Computed values

[PBE+D3(BJ)] trigonal ordered In0.75Ga0.25Te0.5Se0.5 (P3m1), point defect Br(Se) (next to 3 Ga), substituted fraction x = 1/8: lattice parameter a = 4.142 Å, unit-cell edge length c = 16.89 Å, average of the 3 shortest interatomic distances from the doping site = 2.776 Å, ΔV_atom/V_atom = 1.029 %
[Vashishta (force field)] α-cristobalite silicon dioxide (P41212): V/N = 13.5 Å³/atom; vs measured: volume = 14.36 Å³/atom (301 K, diffraction)
[DFT (LDA)] hexagonal N2SZr2 (P63/mmc), neutral point defect Zr(i), periodic cell with 40 atoms (remark: doubtful): net spin magnetic moment per cell = 0.000 μ_B
[DFT-PBEsol] SiGe2N4 (P21/m), (010) surface, 7.6 Å film: electron affinity χ = 4.90 eV
[DFT-r2SCAN] antifluorite potassium hexabromoplatinate: V/N = 30.9 Å³/atom; vs measured: volume = 30.80 Å³/atom (diffraction)
[BLYP] trigonal CHf2N (P-3m1), neutral point defect V(Hf), 36-atom host supercell, chemical potentials taken from the elemental phases (remark: doubtful: it includes the strain energy of another functional's geometry): defect formation enthalpy ΔH_f = 4.88 eV
[DFT-PBE] PdNiSi2 (Pmc21), (010) surface, 11.7 Å film (remark: doubtful: it includes the strain energy of another functional's geometry): surface energy σ = 1.74 J/m2
[DFT-PBEsol] GaAl2As3 (Imm2), neutral As vacancy (next to 2 Al and 2 Ga), 30-atom cell (remark: doubtful): net spin magnetic moment per cell = 0.330 μ_B, maximum local spin moment = 0.035 μ_B